DFT results

Hg3SbAs2P3 (Cm, #8); r2SCAN+D3(BJ); ΔHf: 0.08 eV per atom
Ti2ZrHfS8 (P3m1, #156), -1% axial strain in the [11-20] direction; rVV10; frequency of the lowest Γ-point optical mode (negative values denote imaginary frequencies): -53.93 cm-1
WTa5 (P-3m1, #164), at 16 GPa; GGA-PBEsol; frequency of the lowest Γ-point optical mode (negative values denote imaginary frequencies): 113.9 cm-1
CsICl2 (R-3m); r2SCAN meta-GGA; cell length a: 6.350 Å; lattice parameter c: 12.46 Å; mass per unit volume: 3.785 g/cm^3; average nearest-neighbor distance: 2.838 Å; nearest-neighbor distance averaged over Cl atoms: 2.560 Å; nearest-neighbor distance averaged over I atoms: 2.560 Å [expt.: a = 6.33, c = 12.21 Å (F5_1), density 3.86 g/cm³]
Hf2Pd3Ag (P4mm), +0.5% uniaxial strain along [001]; r2SCAN meta-GGA; cell length a: 3.440 Å; lattice parameter c: 8.739 Å; mass per unit volume: 12.59 g/cm^3; average nearest-neighbor distance: 2.791 Å; shortest Hf–neighbor distance in the first coordination shell: 2.743 Å; largest Hf–ligand distance in the first coordination shell: 3.068 Å
TiNiGe (Pnma), +0.75% biaxial strain in the (001) plane; r2SCAN meta-GGA; cell length a: 6.275 Å; cell parameter along the b axis: 3.752 Å; lattice parameter c: 7.052 Å; mass per unit volume: 7.168 g/cm^3; average nearest-neighbor distance: 2.444 Å; shortest Ti–neighbor distance in the first coordination shell: 2.617 Å [expt.: TiNiGe (Pnma): a = 6.244, b = 3.747, c = 7.147 Å (powder, experimental cell quoted from ICSD 53862, on the paper's own axes); unstrained TiNiGe (NiTiSi type, Pnma): density 7.11 g/cm³ (293 K, X-ray density, X-ray diffraction)]
B2 YAu (Pm-3m); GGA-PBEsol; ω_max(Γ) of the simulation cell: 160.9 cm-1; Poisson's ratio (Voigt–Reuss–Hill average): 0.342; speed of sound (longitudinal, polycrystalline): 3.650 km s⁻¹; transverse sound velocity vt of the polycrystalline aggregate: 1.790 km s⁻¹; elastic Debye temperature θD: 212.6 K
MgGeP2O8 (C2/m, #12), -1% axial strain in the [001] direction; r2SCAN-L; strain-induced change in total energy: 0.575 meV/atom; applied uniaxial stress (σ > 0 for tension): -1.231 GPa
4Hb-tantalum disulfide, +1% isotropic strain within the (0001) plane; HSE06+D3(BJ); frequency of the lowest Γ-point optical mode (negative values denote imaginary frequencies): 25.80 cm-1
HgRb2Te (Fm-3m, #225); HSE06 hybrid DFT; volume per atom: 41.2 Å³ per atom
In2Pd4La (I4/mmm, #139); GGA-PBEsol; incompressibility: 124 GPa
monoclinic yttrium oxide; HSE06 hybrid DFT; calculated min. direct gap: 5.822 eV [expt.: Y2O3 (Ia-3): band gap 5.6 eV (approximate)]